fergusonite CeNbO4: calculated and measured properties

### Highest zone-center phonon (calculated without LO-TO splitting)
| source | value | notes |
|---|---|---|
| r²SCAN+U | 798 cm⁻¹ | calculated |
| expt. | 801.3 cm⁻¹ | polycrystal, Raman |

### Band gap
| source | value | notes |
|---|---|---|
| PBEsol+SOC | 0.00 eV | calculated |
| r²SCAN+U | 1.30 eV | calculated |
| HSE06 hybrid DFT | 2.84 eV | calculated |
| r2SCAN meta-GGA | 0.58 eV | calculated |
| DFT (PBEsol) | 0.00 eV | calculated |
| expt. | 3.25 eV | optical gap, from a fit with excitons, not a Tauc plot, at room temperature, by diffuse reflectance, on a powder |

### Static dielectric constant
| source | value | notes |
|---|---|---|
| r²SCAN+U and HSE06 | 27.7 | calculated |
| expt. | 19.15 | polycrystal, microwave measurement at 8.4 GHz |

### Electronic dielectric constant
| source | value | notes |
|---|---|---|
| r²SCAN+U and HSE06 | 4.33 | calculated |
| HSE06 hybrid DFT | 4.33 | calculated |
| r²SCAN+U shifted to the HSE06 gap | 4.29 | calculated |
| expt. | 4.38 | polycrystal, oscillator fit to infrared reflectivity |

### Volume
| source | value | notes |
|---|---|---|
| SevenNet-l3i5 (machine-learned potential) | 13.61 Å³/atom | calculated |
| CHGNet 0.3.0 (machine-learned potential) | 13.69 Å³/atom | calculated |
| DFT (PBEsol) | 12.91 Å³/atom | calculated |
| r²SCAN+U | 13.68 Å³/atom | calculated |
| r2SCAN meta-GGA | 13.62 Å³/atom | calculated |
| expt. | 13.54 Å³/atom | 100 K, diffraction |
| expt. | 13.52 Å³/atom | diffraction |